## NaSc3S4 [P63/mmc]
DFT-r2SCAN results
V/N: 18.9 Å³ per atom

## Pb15Tm8CdSb8O48 [P1]
r2SCANh results
V/N: 13.9 Å³ per atom

## AgCd2InS4 [Cm]
DFT-HSE06 results
theoretical band-gap energy: 1.26 eV

## ordered CuIn0.5Al0.5Se0.5S1.5 [P1]
r2SCAN+rVV10 results
B0: 80 GPa

## 2H-barium cobaltate [P63/mmc]
r2SCAN+U results
V/N: 13.2 Å³ per atom
experiment: BaCoO3 (P-6m2): volume 13.11 Å³/atom (diffraction)

## Sc4BiS2 [Pnma]
r2SCAN+rVV10 results
volumetric mass density: 5.22 g/cm3
signed distance to the hull of all other phases (positive above): 49 meV atom⁻¹
E_coh: 5.13 eV/atom
D(EF): 0.51 per eV per atom

## ordered Sr0.5Ca0.5La4Si3O13 [P3]
DFT-r2SCAN results
volumetric mass density: 5.18 g/cm3
signed distance to the hull of all other phases (positive above): 1 meV atom⁻¹
E_coh: 6.83 eV/atom

## SrPd [Cmcm]
r2SCAN, for its lowest face results
surface formation energy per unit area: 0.45 J/m2
workfunction ϕ: 2.53 eV

## Sc2CSe [R-3m]
DFT-HSE06 results
volumetric mass density: 4.63 g/cm3
signed distance to the hull of all other phases (positive above): 8 meV atom⁻¹

## ordered Ba2.5Sr0.5Ir2O9 [C2]
DFT-r2SCAN results
magnetic moment per atom: 0.00 Bohr magnetons per atom

## Sr2CdAs2 [Cmc21]
DFT-HSE06 results
theoretical minimum direct band gap: 1.19 eV

## Bi2MgSnO6 [R3], neutral O vacancy, under oxygen-rich conditions
DFT-r2SCAN results
E_f: 3.86 eV

## K3GaSe3 [P21/c]
r2SCAN+rVV10 results
volumetric mass density: 3.32 g/cm3
signed distance to the hull of all other phases (positive above): -18 meV atom⁻¹
E_coh: 3.25 eV/atom

## HfTa2C2 (011) surface [Immm]
DFT-PBEsol results
vacuum work function: 3.92 eV

## Ho3GaS6 (131) surface [Cmc21]
DFT-r2SCAN results
surface energy σ: 0.70 J/m2

## Sc6AsS4 [Cmcm], neutral S vacancy, S-rich
DFT-r2SCAN results
E_f: 4.26 eV

## Ca3GaN3 [P63/m]
r2SCAN+rVV10 results
E_form: -1.02 eV/atom

## Dy3TaO7 [C2221]
DFT-r2SCAN results
remark: 4f levels left out
theoretical minimum direct band gap: 4.28 eV

## BaRh2Ge4S6 (100) surface [Pbca]
DFT-r2SCAN results
surface energy σ: 0.76 J/m2

## ilmenite-type ZnTiO3 [R-3]
an optimally tuned hybrid (PBE-based) results
optimally tuned αSR: 22.1 %
mean-square spread of the Wannier orbital chosen for optimal tuning: 1.08 Å²

## HfGa [Fm-3m]
DFT-r2SCAN results
E_form: -0.19 eV/atom

## La2InSi2 [Pbam]
DFT-r2SCAN results
mean formation energy of a set of vacancies: 1.47 eV

## Bi4As2S3 [P-3m1]
HSE06+D3 results
formation energy E_f of the most favorable swap defect between two different elements: 1.28 eV

## Ca2Pt3Ga [R-3m]
DFT-r2SCAN results
modulus of rigidity (G): 53 GPa
modulus of elasticity: 139 GPa

## Cu3V4O12 [Im-3]
DFT-r2SCAN results
volumetric mass density: 5.28 g/cm3
signed distance to the hull of all other phases (positive above): 52 meV atom⁻¹
E_coh: 5.36 eV/atom
D(EF): 0.22 per eV per atom

## Sr3HgO [Pm-3m]
r2SCAN+rVV10 results
B0: 43 GPa

## Ca3V5O12 [Ia-3d]
r2SCAN (on a learned potential's structures, which DFT didn't relax again where its forces were small, with any size correction from that potential's own relaxations) results
3D O vacancy migration barrier: 0.70 eV

## ZrTa2C3 [P-3m1]
DFT-r2SCAN results
volumetric mass density: 11.59 g/cm3
signed distance to the hull of all other phases (positive above): -1 meV atom⁻¹
E_coh: 8.21 eV/atom
D(EF): 0.27 per eV per atom

## Pb4GeTe5 [R-3m]
r2SCAN+rVV10 results
magnetic moment per atom: 0.00 Bohr magnetons per atom

## BiScO4 [P2/c]
DFT-r2SCAN results
volumetric mass density: 6.97 g/cm3
signed distance to the hull of all other phases (positive above): 23 meV atom⁻¹
E_coh: 5.08 eV/atom

## Pa15SnN16 [Im-3m]
DFT-PBEsol results
volumetric mass density: 13.31 g/cm3
signed distance to the hull of all other phases (positive above): 129 meV atom⁻¹
D(EF): 0.59 per eV per atom

## InSn2Bi [I-42d]
r2SCAN+rVV10 results
B0: 39 GPa